First-principles data

Compound & Space group & System & experiment & Method & Average volume per atom [Å3/atom] \\
\hline
Pt$_3$Hg$_5$ & Cmmm, no. 65 & - & - & r2SCAN & 18.8 \\
CaZn$_2$O$_3$ & P3m1, no. 156 & at 6 gigapascals & - & rigid-ion Morse (force field) & 13.0 \\
TiNbMn4 & P-3m1 & - & - & HSE06 & 12.4 \\
β-SnSe & Cmcm & +1.5% biaxial strain in the (001) plane & unstrained SnSe (Fm-3m): volume = 27.27 Å³/atom (diffraction) & r2SCAN+rVV10 & 27.0 \\
CdMg$_5$Se$_6$ & P3m1, no. 156 & - & - & HSEsol & 26.1 \\
CaCuZnGe2 & I-4m2 & - & - & r2SCAN+SOC & 18.0 \\
TaTe2 & R-3m & - & TaTe2 (C2/m): volume = 26.32 Å³/atom (diffraction) & HSE06+D3(BJ) & 24.5 \\
Cu$_2$ZnGaTe$_4$ & Aem2, no. 39 & - & - & r2SCAN & 27.0 \\
PbMgS$_2$ & P3m1, no. 156 & at 4 gigapascals & - & AM05 & 26.4 \\
Fe$_2$NiSn & P4/mmm, no. 123 & - & - & HISS & 14.4 \\
TaCoIrNi & Pmmm & - & - & LDA & 12.5 \\
WPt$_4$ & I4/m, no. 87 & - & - & r2SCAN & 15.3 \\
MnFeNi$_4$Ga$_2$ & P4/mmm, no. 123 & +2% uniaxial strain parallel to [001] & - & SevenNet-0 (machine-learned potential) & 12.0 \\
ordered GaTe$_{0.5}$S$_{0.5}$ & P4/mmm, no. 123 & at 1 gigapascals & - & PET-OMAD-S (machine-learned potential) & 20.9 \\
AgIn & Pm-3m & - & - & PET-MAD-S 1.6 (machine-learned potential) & 20.6 \\
Hf2NbMo3 & R-3m & - & - & PBEsol & 17.9 \\
IrCo2Ni & I4/mmm & - & - & PBEsol & 11.1 \\
CuAg$_3$Cd$_2$Ge$_2$S$_2$Te$_6$ & P1, no. 1 & - & - & PBEsol & 27.7 \\
Mg$_2$ZnBN$_3$ & P6$_3$/mmc, no. 194 & - & - & TM & 12.1 \\
Au$_7$Al$_3$ & C2/m, no. 12 & - & - & PBEsol & 16.6 \\
VSi & P2$_1$3, no. 198 & - & - & MS2 & 13.1 \\
In$_2$C$_3$P$_6$ & Cmmm, no. 65 & - & - & r2SCAN & 20.4 \\
CaTaNbCo$_3$ & I4/mmm, no. 139 & - & - & PET-OMat-S (machine-learned potential) & 16.3 \\
Sc$_2$CI$_2$ & R$\bar{3}$m, no. 166 & relaxed from C2/m & - & rev-vdW-DF2 & 22.9 \\
Na$_2$AgPS$_4$ & I$\bar{4}$, no. 82 & - & - & r2SCAN & 22.1 \\
Sr$_2$Se$_3$ & P$\bar{1}$, no. 2 & - & - & HISS & 29.9 \\
C5H5ClIAs & P2_1/m & at p = 2 GPa & - & rVV10 & 14.0 \\
Nb$_2$Ti$_3$Mo$_4$ & P$\bar{3}$m1, no. 164 & - & - & PBEsol & 15.9 \\
InAl$_2$P$_3$ & C2/m, no. 12 & at 1 gigapascals & - & GFN1-xTB (tight binding) & 23.4 \\
MnCo$_5$Ga$_2$ & I4/mmm, no. 139 & +1% isotropic strain within the (110) plane & - & PET-OMat-S (machine-learned potential) & 11.8 \\
Pd$_2$Au$_3$NiIn$_3$ & P$\bar{6}$2m, no. 189 & at 5 gigapascals & - & r2SCAN & 16.7 \\
CsRbHgTe & P4$_2$22, no. 93 & - & - & r2SCAN & 42.9 \\